Simulation summary

[r2SCAN meta-GGA] monoclinic InPd (C2/m, no. 12): volume = 18.7 Å³ per atom
[r2SCAN meta-GGA] Ta13S2 (I4/mmm): volume = 17.9 Å³ per atom
[r2SCAN meta-GGA] Li2Mg11Cd4Ge2Te18 (C222): volume = 33.7 Å³ per atom
[r2SCAN meta-GGA] rhombohedral AsBa2CdNaS3Sr (R3m, no. 160): volume = 28.7 Å³ per atom
[r2SCAN meta-GGA] SrCdSn (P-62m): volume = 29.2 Å³ per atom
[r2SCAN meta-GGA] tetragonal Ba2Be2C3N8Sr2 (P4/mbm, no. 127): volume = 14.2 Å³ per atom
[revTPSS] monoclinic N3Ti2V (C2/m, no. 12): volume = 9.2 Å³ per atom
[r2SCAN meta-GGA] tetragonal LaO4V (I4_1/amd, no. 141): volume = 15.2 Å³ per atom [measured: LaO4V (P21/c): volume = 13.91 Å³/atom (diffraction)]
[r2SCAN meta-GGA] orthorhombic Ni2SnY2 (Immm, no. 71): volume = 19.8 Å³ per atom
[HSE06 hybrid DFT] orthorhombic Ba2O3Sr (Pnma, no. 62): volume = 19.8 Å³ per atom
[r2SCAN meta-GGA] orthorhombic AgO3Ta (Pnma, no. 62): volume = 12.1 Å³ per atom [measured: AgO3Ta (R3c): volume = 12.10 Å³/atom (diffraction)]
[HSE06 hybrid DFT] rhombohedral AsS2Tl (R-3, no. 148): volume = 30.9 Å³ per atom [measured: AsS2Tl (P21/c): volume = 25.73 Å³/atom (diffraction)]
[r2SCAN meta-GGA] hexagonal Co3GaTa2 (P6_3/mmc, no. 194): volume = 13.6 Å³ per atom
[vdW-DF-cx] rhombohedral BaPtSr (R-3m, no. 166): volume = 34.0 Å³ per atom
[r2SCAN meta-GGA] Lu5MgAl5SiO18 (P-1): volume = 9.7 Å³ per atom
[r2SCAN meta-GGA] Si3(BO3)4 (I-43d): volume = 13.8 Å³ per atom
[r2SCAN meta-GGA] NiPd3AlGe3 (Pm): volume = 15.2 Å³ per atom
[r2SCAN meta-GGA] PdPbBi (P213): volume = 26.0 Å³ per atom
[r2SCAN meta-GGA] tetragonal Nb3O10V (P-4, no. 81): volume = 13.6 Å³ per atom
[r2SCAN meta-GGA] CsSbSe2 (P21/c): volume = 36.9 Å³ per atom [measured: volume = 35.65 Å³/atom (diffraction)]
[r2SCAN meta-GGA] orthorhombic Al3VZr2 (Cmcm, no. 63): volume = 17.9 Å³ per atom
[r2SCAN meta-GGA] monoclinic BaO3Ru (P2_1/m, no. 11): volume = 14.7 Å³ per atom [measured: BaO3Ru (R-3m): volume = 13.78 Å³/atom (diffraction)]
[r2SCAN meta-GGA] monoclinic LaPd4Ra3 (P2_1/m, no. 11): volume = 31.1 Å³ per atom
[r2SCAN meta-GGA] LuSc22MoSe24S24 (P1): volume = 21.5 Å³ per atom
[optB86b-vdW] BiSn5Se6 (P21/m): volume = 27.0 Å³ per atom
[HSE06 hybrid DFT] triclinic La11Nb4O28Tl (P1, no. 1): volume = 14.9 Å³ per atom
[r2SCAN+rVV10] monoclinic Be4Li7Mo9N36Si14 (Cm, no. 8): volume = 9.4 Å³ per atom
[HSE06 hybrid DFT] layered perovskite BaIn2La2O7: volume = 15.2 Å³ per atom [measured: volume = 15.18 Å³/atom (diffraction)]
[r2SCAN+rVV10] BaSrCdMoO6 (P21): volume = 13.9 Å³ per atom
[r2SCAN+rVV10] tetragonal GeHf2InTe2 (P-4m2, no. 115): volume = 22.2 Å³ per atom
[HSEsol] orthorhombic Mg3O8V2 (Cmce, no. 64): volume = 10.8 Å³ per atom
[HSEsol] orthorhombic H4LiY (Pban, no. 50): volume = 10.6 Å³ per atom